DFT results

GGA-PBEsol predicts that Cl substituting for F (4-fold site) in Tl5F3Br2 [C2/m] (1 in 9) has a calculated widest gap near the Fermi level of 1.965 eV and a calculated gap between filled and empty levels of 1.965 eV.

GGA-PBEsol gives a slab cut parallel to the (001) plane of ZrWSi (about 8 Å thick (on the ordered crystal's own axes), with Ta for the outermost Zr) a work function of 4.76 eV.

r²SCAN gives a neutral Te-on-Se antisite in Sc6PTe3Se2 [C2/m] (36-atom cell) a density of states within about 0.4 eV of the Fermi level of 0.449 states/eV per atom.

In the lab, undoped Sr2SnO4 (Cmce) shows an optical gap of 4.6 eV (roughly, at an unstated temperature, by optical absorption). r²SCAN gives a Cd$_{\mathrm{Sr}}$ center in strontium orthostannate [P4$_2$/ncm, #138] (1 in 8) a calculated widest gap near the Fermi level of 2.923 eV and a calculated gap between filled and empty levels of 2.923 eV.

HISS gives the (11-20) surface of Ta2Nb2CN [P3m1] (4.7 Å film) (remark: doubtful) a density of states within about 0.2 eV of the Fermi level of 0.467 states/eV per atom.

MS0 predicts that a V$_{\mathrm{O}}^{0}$ center in a sheet of SrO$_4$Cl$_2$ (28-atom cell) has a calculated widest gap near the Fermi level of 3.565 eV and a calculated gap between filled and empty levels of 3.565 eV.

BEEF-vdW gives a v$_{\mathrm{Ge}}^{0}$ center (next to 2 Ge and 8 Mo) in VMo$_4$Ge$_3$ [C2/c, #15] (32-atom cell, from the pure elements) (remark: doubtful: it includes the strain energy of another functional's geometry) a formation energy of 0.64 eV.

vdW-DF3-opt1 gives Sc$_2$TiNbGe$_2$ [P-4m2, #115] a density of states within about 0.4 eV of the Fermi level of 0.776 states/eV per atom.

HSE06 gives Rh$_4$Ni(0 0 1) [Immm, #71] (6.6 Å film) (remark: doubtful: it includes the strain energy of another functional's geometry) a surface energy of 1.57 J/m2.

optB88-vdW gives Sc$_2$Rh$_5$AlB$_2$ [P4/mbm, #127] a calculated gap between filled and empty levels of 0.000 eV.

GGA-PBEsol gives a V$_{\mathrm{Y}}^{0}$ center in Y$_4$Sn$_3$ [I-43d, #220] (28-atom cell) a density of states within about 0.4 eV of the Fermi level of 0.595 states/eV per atom.

r²SCAN gives AgIn2Sn2 [I4mm] (remark: without LO-TO splitting) a highest zone-center phonon frequency of 105 cm-1.